{"compound": "intermetallic Gd5Ni3", "space_group": "P63/mcm", "method": "GGA-PBE", "maximum local magnetic moment [μB]": 7.00, "J_s [T]": 0.00, "abs((N_↑ − N_↓)/(N_↑ + N_↓)) at E_F [%]": 0.0, "lowest energy among non-FM spin configurations, referenced to FM [meV per magnetic atom]": -9}
{"compound": "CuTiBr6 (copper titanium bromide)", "space_group": "P-421m", "method": "r²SCAN+rVV10", "remark": "the magnetic order is undecided", "maximum local magnetic moment [μB]": 0.48, "J_s [T]": 0.05, "abs((N_↑ − N_↓)/(N_↑ + N_↓)) at E_F [%]": 81, "lowest energy among non-FM spin configurations, referenced to FM [meV per magnetic atom]": 0.0}
{"compound": "FeRhSb (iron rhodium antimonide)", "space_group": "F-43m", "method": "r²SCAN", "maximum local magnetic moment [μB]": 3.43, "J_s [T]": 0.84, "abs((N_↑ − N_↓)/(N_↑ + N_↓)) at E_F [%]": 9}
{"compound": "Eu2SiN3H", "space_group": "Immm", "method": "HSE", "maximum local magnetic moment [μB]": 5.95, "J_s [T]": 0.00, "lowest energy among non-FM spin configurations, referenced to FM [meV per magnetic atom]": -2}
{"compound": "Sc3TcPt2Sb3 (scandium technetium platinum antimonide)", "space_group": "Imm2", "method": "r²SCAN+rVV10", "maximum local magnetic moment [μB]": 0.73, "J_s [T]": 0.10, "abs((N_↑ − N_↓)/(N_↑ + N_↓)) at E_F [%]": 22, "lowest energy among non-FM spin configurations, referenced to FM [meV per magnetic atom]": 4.8}
{"compound": "TiFeP (titanium iron phosphide)", "space_group": "P-62m", "method": "r²SCAN", "maximum local magnetic moment [μB]": 1.93, "J_s [T]": 0.00, "abs((N_↑ − N_↓)/(N_↑ + N_↓)) at E_F [%]": 0.0, "lowest energy among non-FM spin configurations, referenced to FM [meV per magnetic atom]": -55}
{"compound": "Cs2Cu4ClF11", "space_group": "P2/c", "method": "r²SCAN", "maximum local magnetic moment [μB]": 0.96, "J_s [T]": 0.00, "lowest energy among non-FM spin configurations, referenced to FM [meV per magnetic atom]": -54}
{"compound": "Sc3As2", "space_group": "R-3", "method": "r²SCAN", "maximum local magnetic moment [μB]": 0.40, "J_s [T]": 0.12, "abs((N_↑ − N_↓)/(N_↑ + N_↓)) at E_F [%]": 3, "lowest energy among non-FM spin configurations, referenced to FM [meV per magnetic atom]": 7}
{"compound": "MnOsO4", "space_group": "Cmmm", "method": "r²SCAN", "maximum local magnetic moment [μB]": 2.77, "J_s [T]": 0.26, "abs((N_↑ − N_↓)/(N_↑ + N_↓)) at E_F [%]": 46, "lowest energy among non-FM spin configurations, referenced to FM [meV per magnetic atom]": 42}
{"compound": "Na3RuO4 (sodium ruthenium oxide)", "space_group": "P2/c", "method": "r²SCAN", "maximum local magnetic moment [μB]": 1.45, "J_s [T]": 0.00, "lowest energy among non-FM spin configurations, referenced to FM [meV per magnetic atom]": -64}
{"compound": "MnU2O6 (manganese uranium oxide)", "space_group": "Immm", "method": "r²SCAN+U", "maximum local magnetic moment [μB]": 4.36, "J_s [T]": 0.00, "lowest energy among non-FM spin configurations, referenced to FM [meV per magnetic atom]": -2}
{"compound": "Fe2O3(OH)", "space_group": "P1", "method": "r²SCAN+U", "maximum local magnetic moment [μB]": 3.88, "J_s [T]": 0.04, "abs((N_↑ − N_↓)/(N_↑ + N_↓)) at E_F [%]": 32, "lowest energy among non-FM spin configurations, referenced to FM [meV per magnetic atom]": -92}
{"compound": "nickel(II) titanate", "space_group": "R3c", "method": "r²SCAN", "maximum local magnetic moment [μB]": 1.59, "J_s [T]": 0.00, "lowest energy among non-FM spin configurations, referenced to FM [meV per magnetic atom]": -14, "expt.": "NiTiO3 (ilmenite, R-3): ordered moment 2.25 μB (for Ni); NiTiO3 (R-3): saturation moment per atom 0.446 μB (in a saturating field, 1.5 K, pulsed-field magnetisation)"}
{"compound": "SrMn2P2F", "space_group": "I4/mmm", "method": "r²SCAN", "maximum local magnetic moment [μB]": 3.60, "J_s [T]": 0.00, "abs((N_↑ − N_↓)/(N_↑ + N_↓)) at E_F [%]": 0.0, "lowest energy among non-FM spin configurations, referenced to FM [meV per magnetic atom]": -431}
{"compound": "CrBO3", "space_group": "R-3c", "method": "r²SCAN+U", "maximum local magnetic moment [μB]": 2.49, "J_s [T]": 0.81}
{"compound": "SrMo2O4 (strontium molybdenum oxide)", "space_group": "P2/c", "method": "r²SCAN+U", "maximum local magnetic moment [μB]": 1.71, "J_s [T]": 0.00}
{"compound": "Ca3PbN", "space_group": "Pm-3m", "method": "r²SCAN", "maximum local magnetic moment [μB]": 0.20, "J_s [T]": 0.05, "abs((N_↑ − N_↓)/(N_↑ + N_↓)) at E_F [%]": 35, "lowest energy among non-FM spin configurations, referenced to FM [meV per magnetic atom]": 10}
{"compound": "intermetallic YFe6Al6", "space_group": "Immm", "method": "r²SCAN", "maximum local magnetic moment [μB]": 2.38, "J_s [T]": 0.78, "abs((N_↑ − N_↓)/(N_↑ + N_↓)) at E_F [%]": 5}
{"compound": "NaCrBr3", "space_group": "Pnma", "method": "r²SCAN+rVV10", "maximum local magnetic moment [μB]": 3.57, "J_s [T]": 0.37, "lowest energy among non-FM spin configurations, referenced to FM [meV per magnetic atom]": 17}
{"compound": "MgMnSe2 (magnesium manganese selenide)", "space_group": "I-42d", "method": "r²SCAN+rVV10", "maximum local magnetic moment [μB]": 4.25, "J_s [T]": 0.00, "lowest energy among non-FM spin configurations, referenced to FM [meV per magnetic atom]": -78}
{"compound": "BaMnAs2", "space_group": "Imm2", "method": "r²SCAN", "maximum local magnetic moment [μB]": 3.96, "J_s [T]": 0.00, "lowest energy among non-FM spin configurations, referenced to FM [meV per magnetic atom]": -446}
{"compound": "SrEuCo4P4 (strontium europium cobalt phosphide)", "space_group": "P4/mmm", "method": "r²SCAN", "maximum local magnetic moment [μB]": 6.75, "J_s [T]": 0.00, "abs((N_↑ − N_↓)/(N_↑ + N_↓)) at E_F [%]": 0.0, "lowest energy among non-FM spin configurations, referenced to FM [meV per magnetic atom]": 0.0}
{"compound": "CoMnO(AsO4)", "space_group": "C2/c", "method": "PBE+U", "maximum local magnetic moment [μB]": 3.52, "J_s [T]": 0.83, "lowest energy among non-FM spin configurations, referenced to FM [meV per magnetic atom]": 7}
{"compound": "Cs7Mn2F11 (cesium manganese fluoride)", "space_group": "I4/mmm", "method": "r²SCAN+U", "maximum local magnetic moment [μB]": 4.25, "J_s [T]": 0.00, "lowest energy among non-FM spin configurations, referenced to FM [meV per magnetic atom]": -20}